With GFN1-xTB (tight binding), we obtain for GeC (germanium carbide) (P63/mmc) (started as NiAs type) a calculated energy band gap of 0.0 eV.
With GGA-PBE, we obtain for Ti2PBr (P-6m2) (-1% biaxial strain in the (0001) plane) an electronic density of states near the Fermi level (within about 0.2 eV) of 0.556 states/eV per atom, a Fermi velocity averaged over the Fermi surface of 2.396 10⁵ m/s, an E(ε) − E(0) of 2.031 meV per atom and an avg. in-plane stress (+ = tension) of -1.835 GPa.
With GGA-PBEsol, we obtain for Pd2CuIn (P3m1) a calculated density of 10.28 g cm⁻³, a ⟨dNN⟩ of 2.665 Å, a unit cell dimension a of 2.899 Å, a c-axis length of 26.06 Å and a Pd-site bond length averaged over the 12 nearest neighbours of 2.793 Å.
Calculations on hexagonal dichromium nitride with PW91 yield an electronic density of states near the Fermi level (within about 0.2 eV) of 1.031 states/eV per atom.
With LDA, we obtain for WPCl (P-6m2) (on the lattice of WPBr) a calculated energy band gap of 0.0 eV.
Calculations on PbAl2TiO6 (R32) with SevenNet-0 (machine-learned potential) yield an E_f of -2.4 eV/atom.
With GGA-PBE, we obtain for Cu2Co3Ni3 (P-4m2) (remark: doubtful: it includes the strain energy of another functional's geometry) an E_f of 0.1 eV/atom.
Experimentally, Ba2In2O5 (Ima2) has an optical gap of 2.94 eV (at an unstated temperature, by diffuse reflectance spectroscopy, on a polycrystal). Calculations on Ba2In2O5 (barium indate) (Ima2) with HSE06@PBE yield a calculated minimum direct band gap of 2.087 eV.